B$_{2}$As in #12
functional: r²SCAN+rVV10
formation energy from the elements: -0.1 eV atom⁻¹

Ir$_{2}$NiO$_{5}$ in #62
functional: r²SCAN+U
max. atomic moment: 1.58 μB
magnetization: 0.00 T
magnitude of the spin polarisation P at the Fermi energy: 0.00 %
FM stabilisation energy against the most favourable competing order: -6.1 meV per magnetic atom

NbCu$_{5}$O$_{4}$ in #2
functional: r²SCAN
mean atomic volume: 13 Å3/atom

CoBiGeO$_{5}$ in #15
functional: r²SCAN+U+rVV10
magnetic moment per atom: 0.0 Bohr magnetons per atom

Ta$_{6}$ScGe in #59
functional: r²SCAN
magnetic moment per atom: 0.0 Bohr magnetons per atom

ZrGe7 in Cmcm
functional: r²SCAN
D$_{calc}$: 5.87 g cm⁻³
E$_{hull}$ (compound itself excluded from the hull): 120 meV/atom
E$_{coh}$: 4.22 eV atom⁻¹
N(E$_{F}$): 0.18 per eV per atom

RuCu$_{2}$O$_{5}$ in #71
functional: r²SCAN
magnetic moment per atom: 0.0 Bohr magnetons per atom

Mn3IrAl in P212121
functional: r²SCAN
bulk elastic modulus: 127 GPa

SnZnBaSe$_{4}$ in #40
functional: r²SCAN
D$_{calc}$: 4.91 g cm⁻³
E$_{hull}$ (compound itself excluded from the hull): -12 meV/atom
E$_{coh}$: 3.56 eV atom⁻¹
experiment: SnZnBaSe4 (orthorhombic): density 5.081 g/cm³ (calculated from X-ray cell)

NiP in #36
functional: r²SCAN
bulk elastic modulus: 173 GPa

IrNi$_{2}$Fe$_{2}$ in #11
functional: r²SCAN
D$_{calc}$: 11.47 g cm⁻³
E$_{hull}$ (compound itself excluded from the hull): 74 meV/atom
E$_{coh}$: 5.24 eV atom⁻¹
N(E$_{F}$): 0.61 per eV per atom

SnRa$_{2}$ in #62
functional: r²SCAN
D$_{calc}$: 6.48 g cm⁻³
E$_{hull}$ (compound itself excluded from the hull): -54 meV/atom
E$_{coh}$: 2.69 eV atom⁻¹

Al2BiP in I-42d, (211) surface
functional: r²SCAN+rVV10
γ$_{surf}$: 0.9 J/m²

OsTlO$_{3}$ in #148
functional: r²SCAN+rVV10, by a search for non-collinear orders
total magnetic moment allowing for noncollinear order: 0.00 μB per formula unit

CrHo$_{2}$O$_{2}$S$_{4}$ in #71
functional: r²SCAN+rVV10
remark: 4f moments left out
max. atomic moment: 3.25 μB
magnetization: 0.00 T
FM stabilisation energy against the most favourable competing order: -110 meV per magnetic atom

ZrMnRu4Ga4 in P4/mmm
functional: r²SCAN
bulk elastic modulus: 175 GPa

Heusler SnTiCo$_{2}$
functional: r²SCAN
max. atomic moment: 1.25 μB
magnetization: 0.42 T
magnitude of the spin polarisation P at the Fermi energy: 100 %
FM stabilisation energy against the most favourable competing order: 122 meV per magnetic atom
experiment: ordered moment 1.03 μB (for Co, Moment per Co), saturation moment per atom 0.4875 μB (L2_1 full Heusler)

monoclinic TaTe$_{2}$ in #12
functional: r²SCAN+rVV10
mean atomic volume: 27 Å3/atom
experiment: volume 26.32 Å³/atom (diffraction)

PtMn$_{2}$Ge in #123
functional: r²SCAN
formation energy from the elements: -0.4 eV atom⁻¹

BaFe2GeSe6 in P1
functional: r²SCAN+rVV10
magnetic moment per atom: 0.0 Bohr magnetons per atom

Zn$_{3}$CuNi$_{8}$Co$_{4}$ in #221
functional: r²SCAN
bulk elastic modulus: 190 GPa

Al$_{2}$FeNiS$_{5}$ in #10
functional: r²SCAN+rVV10
calculated lowest direct bandgap: 0.36 eV

Bi2FeTe5 in P-3m1
functional: r²SCAN+rVV10
magnetic moment per atom: 0.0 Bohr magnetons per atom

BeWB in #63
functional: r²SCAN
mean atomic volume: 10 Å3/atom

Cr$_{2}$S$_{3}$ in #167
functional: a test of r²SCAN's magnetic order (no splitting calculated)
average altermagnetic splitting ⟨ΔE⟩ from HSE06: 0.000 eV

Bi$_{3}$RhCa$_{3}$ in #187
functional: r²SCAN
formation energy from the elements: -0.7 eV atom⁻¹

Y$_{3}$Ge in #11
functional: r²SCAN
D$_{calc}$: 5.11 g cm⁻³
E$_{coh}$: 4.52 eV atom⁻¹
N(E$_{F}$): 0.43 per eV per atom

WAl$_{2}$N$_{4}$ in #14
functional: r²SCAN
mean atomic volume: 13 Å3/atom

CrAlNiLi$_{2}$O$_{5}$ in #160
functional: r²SCAN+U
D$_{calc}$: 4.44 g cm⁻³
E$_{hull}$ (compound itself excluded from the hull): 66 meV/atom

MgSiP$_{2}$ in #14
functional: r²SCAN
magnetic moment per atom: 0.0 Bohr magnetons per atom

Nb2Mo2Mn8InAlSn2 in P4/mmm
functional: r²SCAN
shear modulus: 52 GPa
Young's modulus: 136 GPa

TaHf$_{2}$C in #5
functional: r²SCAN
magnetic moment per atom: 0.0 Bohr magnetons per atom